Calculated properties

HSE06 run on ZnSe (Fm-3m) (remark: without LO-TO splitting) finished: highest Γ-point phonon frequency = 34 cm-1 [expt.: ZnSe (zinc blende, F-43m): highest zone-centre phonon 205 cm⁻¹ (powder, 300 K, Raman scattering)]
HSE06 run on PbCaO₂S (P4mm, #99) (remark: doubtful: it includes the strain energy of another functional's geometry) finished: ΔHf = -1.52 eV per atom
PBEsol run on Zn₂PtPd₃Sc₄ (Cm, #8) finished: density of states within about 0.4 eV of the Fermi energy = 0.674 states/eV per atom, Voigt–Reuss–Hill shear modulus = 39.91 GPa, Hill Young's modulus EH = 108.0 GPa, highest Gamma-point phonon wavenumber of the calculated cell = 267.0 cm-1, mixing energy relative to Sc₂Pd₂Zn and Sc₂Pt₂Zn in the Immm structure = -4.076 meV/atom, Poisson's ratio νH in the Hill approximation = 0.353
HSE06 run on AlPdSb (F4̄3m, #216) (remark: without LO-TO splitting) finished: highest Γ-point phonon frequency = 196 cm-1
PBEsol run on GdSiO (C2/m, #12), [112̄0] axis strained uniaxially by +2% finished: highest Gamma-point phonon wavenumber of the calculated cell = 481.6 cm-1, largest on-site spin moment = 6.801 μ_B, E_strain = 3.427 meV/atom, σ (uniaxial, tension positive) = 3.155 GPa
HSE06 run on CrB-type ScSi, [010] axis strained uniaxially by -1% finished: density of states within about 0.2 eV of the Fermi energy = 0.404 states/eV per atom, mean Fermi speed = 5.631 10⁵ m/s, E_strain = 1.390 meV/atom, σ (uniaxial, tension positive) = -2.482 GPa
r2SCAN run on InSc₃Zn₂O₈ (R3̄m, #166), in the Zn₂Al₃InO₈ lattice finished: average nearest-neighbor distance ⟨dNN⟩ = 1.922 Å, Sc-site bond length averaged over the 6 nearest neighbours = 2.018 Å
SG4 run on ordered W₂Al₀.₅Ga₀.₅ (Cmmm, #65) finished: average volume per atom = 15.3 Å³ per atom
r2SCAN run on ZnCuPtSr (R3m, #160), [11̄00] axis strained uniaxially by +0.8% finished: average Poisson strain = -0.238 %
rSCAN run on In₂PdPtTi₂ (P6̄m2, #187) finished: average volume per atom = 17.3 Å³ per atom
HSE06 run on ordered GaP₀.₂As₀.₈ (I4̄m2, #119), biaxial ε∥ = -0.8%, (001) plane finished: calculated bandgap energy = 1.59 eV [expt.: unstrained GaP0.2As0.8 (alloy, F-43m): band gap 1.65 eV (300 K, direct, electroreflectance)]
WC run on ZnNaKTe₂ (I4̄m2, #119) finished: Debye characteristic temperature from elastic data = 133.5 K
rVV10 run on ordered Zr₀.₅Ti₁.₅PSe₂ (Pm, #6) finished: calculated bandgap energy = 0.00 eV
AK13 run on BiAu₂Cs₄Sb (Amm2, #38) finished: conduction-band effective mass = 0.83 m0
r2SCAN run on Sc₂SbSe (P6̄m2, #187) finished: intrinsic resistivity at 300 K = 26.6 μΩ-cm
r2SCAN run on ordered MgS₀.₅Te₀.₅ (P3m1, #156) finished: lowest optical-branch frequency at the BZ center (negative for an imaginary mode) = 66.80 cm-1
PBEsol run on ZrAuGe2 (P4/mmm) finished: average volume per atom = 17.4 Å³ per atom
r2SCAN+SOC run on PtWZr₆ (I4/mmm, #139), P = 1.5 GPa finished: average volume per atom = 20.5 Å³ per atom
HSE06 run on AlTiC (P4/nmm, #129) (remark: doubtful: it includes the strain energy of another functional's geometry) finished: ΔHf = -0.55 eV per atom
optB88-vdW run on VZrCN (I41md) (remark: doubtful: it includes the strain energy of another functional's geometry) finished: ΔHf = -1.06 eV per atom
PBEsol run on AlLiTe₂O₈ (C2/m, #12), in the LiAlSe₂O₈ lattice (remark: doubtful) finished: static dielectric constant ε0 = 10.8
PBEsol run on GaO (Immm, #71), P = 2 GPa finished: lowest optical-branch frequency at the BZ center (negative for an imaginary mode) = 155.2 cm-1, lattice thermal conductivity at 300 K, averaged over x, y and z = 17.11 W m⁻¹ K⁻¹, mean κ_lat of the monoisotopic crystal at T = 300 K = 17.24 W m⁻¹ K⁻¹
PBEsol+SOC run on WC-type ZrSe (P6̄m2, #187) finished: calculated bandgap energy = 0.00 eV
LDA run on Al6P3As2Sb (Pmm2), on the lattice of Ga6P3As2Sb finished: calculated lowest direct band-gap energy E_dir = 0.903 eV
r2SCAN run on L12 Al₃Ti (Pm3̄m, #221), [110] axis strained uniaxially by +0.5% finished: ρ = 3.446 g/cc, average nearest-neighbor distance ⟨dNN⟩ = 2.795 Å, shortest bond length from Ti to its first coordination sphere = 2.795 Å, maximum first-shell bond length around titanium = 2.811 Å, average Poisson strain = -0.103 % [expt.: unstrained Al3Ti (I4/mmm): density 3.36 g/cm³]
DD-RSH-CAM run on BaC2 (C2/c) finished: calculated bandgap energy = 4.82 eV
BEEF-vdW run on LaAlSeS (Pm) finished: average volume per atom = 24.3 Å³ per atom
optB88-vdW run on MgMoN2 (P63/mmc) finished: average volume per atom = 9.8 Å³ per atom [expt.: volume 9.68 Å³/atom (298 K, diffraction)]
r2SCAN run on BaRuCoAs2 (I-4m2) finished: calculated bandgap energy = 0.00 eV
HISS run on CuIn₂Pt₃ (P3̄m1, #164), in the Pt₃Ag₂Cu lattice finished: density of states within about 0.2 eV of the Fermi energy = 0.407 states/eV per atom
r2SCAN run on TiHf₂SiC₄ (P3m1, #156) (remark: without LO-TO splitting) finished: highest Γ-point phonon frequency = 768 cm-1
PBEsol run on Si₅Se₇ (C2/m, #12) finished: incompressibility = 35 GPa